DFT results

crystal; symmetry; system; experimental value; method; remark; result
TiGa7; Fm-3m; -; -; PBEsol; -; density of states within about 0.2 eV of the Fermi energy 0.528 states/eV per atom
CdHgGe2P3As; No. 1; -; -; HSE06; -; calculated energy gap 0.96 eV
Hf2PtSi2; Immm; -; -; PET-OMat-S (machine-learned potential); -; incompressibility 162 GPa
zirconium phosphide (Zr3P); No. 82; -; -; BEEF-vdW; -; density of states within about 0.4 eV of the Fermi energy 0.874 states/eV per atom
Tl4Ga4SeSTe6; No. 6; -; -; PBEsol; -; ΔE_f -0.24 eV atom⁻¹
C6H8Cl2N2Ni; No. 13; -; -; rVV10; -; "arithmetic mean of the Voigt and Reuss shear moduli 4.84 GPa; Hill-averaged Young's modulus 13.33 GPa; Poisson's ratio (Hill) 0.377"
Hg2PoTe; No. 123; uniaxial strain ∥ [110]: +3%, transverse dimensions constant; -; LDA; -; lowest zone-center optical phonon frequency (negative if imaginary) 14.41 cm⁻¹
MgVN2; P63/mmc; -; -; PET-OMat-S (machine-learned potential); without LO-TO splitting; highest Γ-point phonon frequency 737 cm⁻¹
Ca2Si3O8; C2/m; -; -; PBEsol; doubtful; hole effective mass m_h* harmonically averaged over directions 2.316 m_0
intermetallic Nb3Pt4; No. 139; -; -; r2SCAN; -; "a-axis lattice constant 3.381 Å; cell length c 20.31 Å; density 15.14 g/cm³; average nearest-neighbour interatomic distance 2.726 Å"
WIn2OF5; No. 107; pressurized to 12 GPa; -; r2SCAN; -; density of states within about 0.2 eV of the Fermi energy 0.567 states/eV per atom
copper bismuth sulfide (CuBiS2); No. 122; -; CuBiS2 (Pnma): volume 21.85 Å³/atom (diffraction); r2SCAN; -; volume per atom 24.2 Å3/atom
4H-silver; No. 194; uniaxial strain ∥ [11-20]: +2%, transverse dimensions constant; unstrained Ag (Fm-3m): band gap 0 eV (a metal, no gap); HSE06; -; calculated energy gap 0.00 eV
gray tin (tin); -; shear strain of +4.5% between the [001] and [110] directions; -; HSE06; -; density of states within about 0.2 eV of the Fermi energy 0.019 states/eV per atom
intermetallic Pd5RhCo10; No. 21; -; -; r2SCAN; doubtful: it includes the strain energy of another functional's geometry; ΔE_f 0.03 eV atom⁻¹
intermetallic Ba5Ga5Sn; No. 187; (0001) plane strained biaxially by +3.6%, remaining dimensions unchanged; -; SG4; -; density of states within about 0.4 eV of the Fermi energy 0.437 states/eV per atom